Calculated properties

According to r2SCAN, (H3O)AsO3 (P21, monoclinic) has a total magnetic moment per atom of 0.0 Bohr magnetons per atom. At the r2SCAN level, intermetallic Mn2FeIr (P4/mmm, tetragonal) shows a D_calc of 11.22 g/cm3, a decomposition energy (negative if stable) of 52 meV atom⁻¹, a crystal binding energy relative to isolated atoms of 4.82 eV/atom and a total density of states (TDOS) at EF of 0.67 per eV per atom. When Li2PdAl (F-43m) is measured, the volume is 13.72 Å³/atom (diffraction). At the PBE level, intermetallic Li2PdAl (F-43m, cubic) shows a volume of 14 Å3/atom. According to r2SCAN+rVV10, KLiP2S6 (P1) has a D_calc of 2.21 g/cm3, a decomposition energy (negative if stable) of 3 meV atom⁻¹ and a crystal binding energy relative to isolated atoms of 3.54 eV/atom. According to r2SCAN, PdF4 (I-4) has a total magnetic moment per atom of 0.0 Bohr magnetons per atom. According to r2SCAN+rVV10, TlSb4F13 (I-4) has a G of 13 GPa and a Young's modulus of 33 GPa. Experiment gives CaCuP (hexagonal, planar Cu-P sheets, P63/mmc) a band gap of 0.9 eV (film, optical transmission and reflection). According to DD-r2SCANH with spin-orbit coupling, CaCuP (calcium copper phosphide) (P63/mmc, hexagonal) has a theoretical E_gap of 0.5 eV. According to PBEsol, VWO5 (P4/n) has a bandwidth W of the frontier d band of 1.12 eV, a largest transfer integral within the frontier d-band manifold of 0.131 eV, a dimensionality of the strong-hopping network of 2 and an energy spread of the frontier d-orbital levels of 0.00 eV.